{"compound": "ReO3-type F₃Sc", "method": "PBE0", "C33 [GPa]": 254, "C44 [GPa]": 19.4, "C66 [GPa]": 19.4}
{"compound": "AlZr₃", "space_group": "Pm-3m", "method": "vdW-DF2", "C33 [GPa]": 136, "C44 [GPa]": 66.0, "C66 [GPa]": 66.0}
{"compound": "zinc-blende InSb", "space_group": "F-43m", "method": "vdW-DF3-opt2", "C33 [GPa]": 56.4, "C44 [GPa]": 25.6, "C66 [GPa]": 25.6, "experimental value": "C44 = 30.2 GPa (single crystal, 300 K)"}
{"compound": "KNbO₃", "space_group": "Pm-3m", "method": "BEEF-vdW", "C33 [GPa]": 362, "C44 [GPa]": 94.1, "C66 [GPa]": 94.1, "experimental value": "C44 = 90 GPa (cubic perovskite)"}
{"compound": "AlGdO₃ perovskite", "space_group": "Pnma", "method": "RPBE", "C33 [GPa]": 334, "C44 [GPa]": 123, "C66 [GPa]": 138}
{"compound": "BaO₄S", "space_group": "Pnma", "method": "rVV10", "C33 [GPa]": 114, "C44 [GPa]": 6.2, "C66 [GPa]": 25.8}
{"compound": "Fe3Al", "space_group": "Fm-3m", "method": "rev-vdW-DF2", "C33 [GPa]": 226, "C44 [GPa]": 146, "C66 [GPa]": 146, "experimental value": "C44 = 131.7 GPa"}
{"compound": "TaV₂ Laves phase", "space_group": "Fd-3m", "method": "r2SCAN", "C33 [GPa]": 268, "C44 [GPa]": 25.6, "C66 [GPa]": 25.6}